Q: What does rev-vdW-DF2 give for TiPtSe4 (titanium platinum selenide) (space group P-3m1)?
A: The a-axis lattice constant is 3.659 Å, the cell parameter along the c axis is 11.13 Å, the crystallographic density Dx is 7.193 g/cm^3, the ⟨dNN⟩ is 2.549 Å, the shortest Se–neighbor distance in the first coordination shell is 2.512 Å and the largest Se–ligand distance in the first coordination shell is 2.587 Å.

Q: What does PBE give for Ga3Al2PAs4 (space group R3m) (+1% uniaxial strain along [0001])?
A: The a-axis lattice constant is 4.019 Å, the cell parameter along the c axis is 49.79 Å, the crystallographic density Dx is 4.247 g/cm^3, the ⟨dNN⟩ is 2.456 Å, the shortest P–neighbor distance in the first coordination shell is 2.400 Å and the largest P–ligand distance in the first coordination shell is 2.442 Å.

Task: estimate the PBEsol result for the Ta-Ru compound TaRu3 (space group Pm-3m).
Answer: a-axis lattice constant 3.855 Å, crystallographic density Dx 14.04 g/cm^3 and ⟨dNN⟩ 2.726 Å

Task: estimate the PBE+U result for Cs2KMnF6 (cesium potassium manganese fluoride) (space group I4/mmm).
Answer: a-axis lattice constant 6.419 Å and cell parameter along the c axis 9.498 Å
Experimentally, Cs2KMnF6 (I4/mmm) has a = 6.317, c = 9.265 Å (tetragonal distorted elpasolite).

Q: What does PBE give for TiGeSi (space group P2) (at 12 GPa)?
A: The a-axis lattice constant is 4.791 Å, the b-axis length is 8.196 Å, the cell parameter along the c axis is 4.894 Å, the crystallographic density Dx is 5.887 g/cm^3, the ⟨dNN⟩ is 2.536 Å and the shortest Si–neighbor distance in the first coordination shell is 2.528 Å.

Task: estimate the PBEsol result for CsTlNb2O7 (cesium thallium niobium oxide) (space group P4/mmm) (at 2 GPa).
Answer: a-axis lattice constant 3.832 Å, cell parameter along the c axis 11.25 Å, crystallographic density Dx 6.381 g/cm^3, ⟨dNN⟩ 2.099 Å, shortest Nb–neighbor distance in the first coordination shell 1.777 Å and largest Nb–ligand distance in the first coordination shell 1.963 Å

Task: estimate the PBE result for a sheet of CoMoS2Se2.
Answer: a-axis lattice constant 3.143 Å, b-axis length 5.829 Å, ⟨dNN⟩ 2.348 Å, geometric thickness (center to center of the outermost atoms) 3.192 Å, shortest Co–neighbor distance in the first coordination shell 2.260 Å and largest Co–ligand distance in the first coordination shell 2.467 Å

Task: estimate the PBEsol result for the Co-Pd-Pt-Ni compound Co2PdPtNi2 (space group P3m1) (uniaxial strain ε = +1.6% along [0001]).
Answer: a-axis lattice constant 2.597 Å, cell parameter along the c axis 12.62 Å, crystallographic density Dx 12.09 g/cm^3, ⟨dNN⟩ 2.487 Å, shortest Pt–neighbor distance in the first coordination shell 2.597 Å and largest Pt–ligand distance in the first coordination shell 2.679 Å

Task: estimate the PBEsol result for ScSi2NbTe8 (space group Cm) (-1.5% uniaxial strain along [010]).
Answer: a-axis lattice constant 15.88 Å, b-axis length 3.753 Å, cell parameter along the c axis 10.72 Å, crystallographic density Dx 6.314 g/cm^3, ⟨dNN⟩ 2.674 Å and shortest Si–neighbor distance in the first coordination shell 2.594 Å

Q: What does PBE give for the Mn-Hg-Sn compound Mn2HgSn (space group Pmmm) (+1.5% (100) biaxial strain)?
A: The a-axis lattice constant is 3.067 Å, the b-axis length is 3.832 Å, the cell parameter along the c axis is 6.220 Å, the crystallographic density Dx is 9.751 g/cm^3, the ⟨dNN⟩ is 2.897 Å and the shortest Sn–neighbor distance in the first coordination shell is 2.888 Å.

Task: estimate the PBE result for TiWO5 (titanium tungsten oxide) (space group I4mm) (at 9 GPa).
Answer: a-axis lattice constant 5.127 Å, cell parameter along the c axis 8.793 Å, crystallographic density Dx 4.478 g/cm^3 and ⟨dNN⟩ 1.825 Å

Task: estimate the PBEsol result for orthorhombic InS (space group Pnnm) (started as Pnnm).
Answer: a-axis lattice constant 4.357 Å, b-axis length 10.70 Å, cell parameter along the c axis 3.951 Å, crystallographic density Dx 5.294 g/cm^3, ⟨dNN⟩ 2.517 Å and shortest interatomic distance involving In 2.517 Å
Experimentally, InS (Pnnm) has a = 4.443, b = 10.642, c = 3.94 Å (diffraction, on the paper's own axes) and a density of 5.18 g/cm³.